DFT results

Task: estimate the r²SCAN result for HfNi$_{2}$ZnAl$_{4}$ in No. 139.
Answer: enthalpy of formation -0.53 eV per atom

Task: estimate the r²SCAN result for Na$_{2}$Mn(SO$_{4}$)F$_{2}$ in No. 11.
Answer: enthalpy of formation -2.17 eV per atom

Task: estimate the HSE result for Ba$_{9}$Dy$_{4}$Ga$_{2}$O$_{18}$ in No. 69.
Answer: enthalpy of formation -2.83 eV per atom

Task: estimate the r²SCAN result for Li$_{4}$Ti$_{3}$O$_{8}$ in No. 5.
Answer: enthalpy of formation -2.95 eV per atom

Q: What does r²SCAN give for CaHg$_{2}$Tl in No. 123?
A: The enthalpy of formation is -0.36 eV per atom.

Q: What does r2SCAN+rVV10 give for Rh$_{4}$Pd$_{2}$Hg$_{7}$Pb$_{5}$ in No. 8?
A: The enthalpy of formation is -0.11 eV per atom.

Q: What does GGA-PBE give for potassium perchlorate in No. 42?
A: The enthalpy of formation is -0.63 eV per atom.
Experiment gives KClO4 (Pnma) a formation enthalpy of -432.8 kJ/mol (298.15 K, evaluated thermochemical table).

Q: What does r²SCAN give for Lu$_{2}$ZrO$_{3}$F$_{4}$ in No. 5?
A: The enthalpy of formation is -4.11 eV per atom.